Simulation summary

When ordered Sn0.5Ge0.5O2 (Cmmm) (+1.2% axial strain in the [010] direction) is calculated with GW (G0W0@PBE), the computed band gap is 2.62 eV.
When GeSi2N4 (Cc) ((001)-plane biaxial strain: -2%) is calculated with HSE06@PBE, the computed band gap is 4.91 eV.
We ran RPBE on a two-dimensional crystal of MoSe2 (keeping the MoS2 lattice) and found that its computed smallest direct gap is 1.821 eV.
We ran r2SCAN+D3(BJ) on tausonite (SrTiO3) ((001)-plane biaxial strain: +3%) (remark: without LO-TO splitting) and found that its highest zone-center phonon is 540 cm⁻¹. Measurements on unstrained SrTiO3 (cubic perovskite, Pm-3m) find a highest zone-centre phonon of 546 cm⁻¹ (earlier experimental reports).
When Cd5S4Se (R3m) (+1.6% biaxial strain in the (10-10) plane, other dimensions held) is calculated with Stillinger-Weber (force field), the energy relative to the unstrained cell is 5.796 meV/atom and the mean in-plane stress, positive in tension is 2.217 GPa.
When collapsed tetragonal CaFe2As2 (I4/mmm) is calculated with WC, the formation energy is -0.58 eV per atom.
When ordered In0.6Ga0.4As0.4Sb0.6 (Cm) is calculated with PBEsol, the volume is 29.4 Å³ per atom.
When ordered Ta0.5Nb0.5W (Pm) is calculated with PET-MAD-S 1.6 (machine-learned potential), the energy relative to the P2/m order is 2.340 meV/atom.
When NaScZn4N4 (P2/m) is calculated with PET-OMat-S (machine-learned potential), the volume is 11.8 Å³ per atom.
When HfTiGe2 (Cmmm) is calculated with PBE, the lattice constant a is 3.841 Å, the lattice constant b is 4.862 Å, the lattice constant c is 7.567 Å, the density is 8.734 g/cm³ and the mean distance to the nearest neighbour is 2.664 Å.
When CoAg (R-3m) (external pressure of 12 GPa) is calculated with PBE, the lattice constant a is 2.655 Å, the lattice constant c is 13.24 Å, the density is 10.28 g/cm³, the mean distance to the nearest neighbour is 2.655 Å, the shortest distance from Ag to its first shell of neighbours is 2.655 Å and the longest distance from Ag to its first shell of neighbours is 2.687 Å.
We ran r²SCAN on TiGeSi2O8 (P3m1) (external pressure of 5 GPa) and found that its volume is 18.8 Å³ per atom.
When Sc2MnO4 (P4/ncc) is calculated with PBE+U, the magnetic moment is 0.54 μB per atom.
When AlBiFe2O6 (R3) (+1.5% axial strain in the [0001] direction) is calculated with MACE-MPA-0 (machine-learned potential), the volume is 11.6 Å³ per atom.
We ran PBE+D3(BJ) on In2Ga3AuBi6 (P3m1) (keeping the In2Ga3AuSb6 lattice) and found that its density of states within about 0.4 eV of the Fermi level is 0.263 states/eV per atom.
When ZnSiN2 (P3m1) (-0.5% axial strain in the [0001] direction) is calculated with PET-OMAD-S (machine-learned potential), the volume is 10.4 Å³ per atom.
When Sr2ScTaO6 (Pmm2) is calculated with PBE, the computed band gap is 1.57 eV.
When chalcopyrite ZnSnAs2 (I-42d) (at 1.5 GPa) is calculated with revPBE, the volume is 26.9 Å³ per atom. Measurements on ZnSnAs2 (I-42d) at ambient pressure find a volume of 25.04 Å³/atom (diffraction).
We ran PBE on ordered Hf0.25Zr0.75O2 (Amm2) ((001)-plane biaxial strain: -1%) and found that its computed band gap is 4.23 eV.
We ran PBE on NiTi2 (Fm-3m) (on the lattice of NiCu2) and found that its lowest optical phonon at the zone centre (negative if imaginary) is 296.9 cm⁻¹.
When ordered BaZr0.5Ti0.5O3 (I4mm) (keeping the Pb2ZrTiO6 lattice) is calculated with LDA (remark: without LO-TO splitting), the highest zone-center phonon is 832 cm⁻¹.
We ran PET-OMat-S (machine-learned potential) on HfZrTiN3 (P3m1) (+0.8% axial strain in the [11-20] direction) and found that its volume is 11.2 Å³ per atom.
When AuCuIn2O4 (C2/m) (-2.4% [100] uniaxial strain, lateral dimensions fixed) is calculated with vdW-DF, the electron effective mass is 0.56 electron masses.
We ran PBE on Co2Cu3 (R-3m) ((0001)-plane biaxial strain: +0.5%) and found that its lattice constant a is 2.523 Å, its lattice constant c is 31.62 Å, its density is 8.816 g/cm³, its mean distance to the nearest neighbour is 2.523 Å, its shortest distance from Cu to its first shell of neighbours is 2.523 Å and its longest distance from Cu to its first shell of neighbours is 2.581 Å.
When La2MnIrO6 (P2_1/c) is calculated with r²SCAN, the magnetic moment is 0.40 μB per atom.
We ran MACE-MPA-0 (machine-learned potential) on Na2AgNbO4 (P-6m2) and found that its lowest optical phonon at the zone centre (negative if imaginary) is -93.55 cm⁻¹.
We ran LDA on Sn3S2Se (P-3m1) (keeping the Pb3S2Se lattice) and found that its elastic constant C44 is 43.01 GPa, its Poisson's ratio (Hill average) is 0.225, its longitudinal speed of sound in a polycrystal is 4.082 km/s, its transverse speed of sound in a polycrystal is 2.431 km/s and its elastic Debye temperature is 269.4 K.
We ran PBE on ordered Hf0.25Ti0.25Zr0.5O2 (I-42m) (ε_biax = +1.5% in the (110) plane, all other strains zero) and found that its static dielectric constant is 39.1.
When ordered Hg0.5Cd0.5S0.5Te0.5 (P3m1) (+0.75% axial strain in the [11-20] direction) is calculated with HSE03 (remark: doubtful: the step to a band edge, which was taken from another method's bands, may not hold here), the computed band gap is 0.15 eV.
We ran LDA on ordered PbZr0.5Hf0.5O3 (P4mm) and found that its hole mass (harmonic mean over directions) is 0.570 m_e.
We ran GLLB-SC on GeSi2O6 (C2) ((100)-plane biaxial strain: +1.6%) (remark: doubtful) and found that its hole mass (harmonic mean over directions) is 3.764 m_e.
We ran r²SCAN on Cu3Fe3MoO8 (R-3m) and found that its magnetic moment is 0.95 μB per atom.